Crystal; Space group; System; Method; Result; lab value
1T-HfSe2; -; +0.75% shear strain between [11-20] and [0001]; PET-MAD-S 1.6+D3(BJ) (machine-learned potential); frequency of the lowest Γ-point optical mode (negative values denote imaginary frequencies) 110.3 cm^-1; -
wurtzite CdSe; P63mc; -1% uniaxial strain along [0001]; PBEsol+D3(BJ); frequency of the lowest Γ-point optical mode (negative values denote imaginary frequencies) 20.61 cm^-1; -
Zr3Te2S; R32; +1.6% biaxial strain in the (0001) plane; r²SCAN; frequency of the lowest Γ-point optical mode (negative values denote imaginary frequencies) 114.2 cm^-1; -
Pt2ThSi2; P4/nmm; -1% biaxial strain in the (001) plane; r²SCAN; frequency of the lowest Γ-point optical mode (negative values denote imaginary frequencies) 70.76 cm^-1; -
GaInS2; P63mc; -; PET-MAD-S 1.6+D3(BJ) (machine-learned potential); frequency of the lowest Γ-point optical mode (negative values denote imaginary frequencies) 23.11 cm^-1; -
SrFCl; P4/nmm; on the lattice of BaFCl; GGA-PBEsol; "frequency of the lowest Γ-point optical mode (negative values denote imaginary frequencies) 57.45 cm^-1; one-third of the trace of the high-frequency dielectric tensor 2.786; orientationally averaged refractive index in the long-wavelength limit 1.669; extraordinary minus ordinary refractive index -0.018"; unstrained SrFCl (P4/nmm): electronic permittivity = 2.71 (in the basal plane), refractive index = 1.651 (at 589 nm, middle principal value)
AgLuF4; R-3m; -; SevenNet-0 (machine-learned potential); frequency of the lowest Γ-point optical mode (negative values denote imaginary frequencies) 53.94 cm^-1; -
HgCdSeTe; Pmm2; -; r²SCAN; frequency of the lowest Γ-point optical mode (negative values denote imaginary frequencies) 19.44 cm^-1; -
CuAu-ordered Ga2SbAs; -; +1% biaxial strain in the (001) plane, other dimensions held; PET-OMat-S (machine-learned potential); frequency of the lowest Γ-point optical mode (negative values denote imaginary frequencies) 64.16 cm^-1; -
RbCdBr3; Pm-3m; -; DFT-LDA; frequency of the lowest Γ-point optical mode (negative values denote imaginary frequencies) 21.40 cm^-1; -
1T-NiTe2; -; +1.5% biaxial strain in the (10-10) plane, other dimensions held; PBE+D3(BJ); frequency of the lowest Γ-point optical mode (negative values denote imaginary frequencies) 75.54 cm^-1; -
Si2CSn; Pmm2; -; GGA-PBEsol; frequency of the lowest Γ-point optical mode (negative values denote imaginary frequencies) 138.0 cm^-1; -
In2TeSe; -; sheet, +1% uniaxial strain in its plane, at right angles to a shortest lattice vector; SevenNet-l3i5 (machine-learned potential); frequency of the lowest Γ-point optical mode (negative values denote imaginary frequencies) 26.74 cm^-1; -
In2AlGaS6; P-6m2; -; SevenNet-0 (machine-learned potential); frequency of the lowest Γ-point optical mode (negative values denote imaginary frequencies) -66.16 cm^-1; -
GaAlSbBi; P3m1; -1.5% biaxial strain in the (0001) plane; PET-OMat-S (machine-learned potential); frequency of the lowest Γ-point optical mode (negative values denote imaginary frequencies) 34.48 cm^-1; -
NiSi2; Fm-3m; +0.75% biaxial strain in the (001) plane; GGA-PBE; frequency of the lowest Γ-point optical mode (negative values denote imaginary frequencies) 292.9 cm^-1; -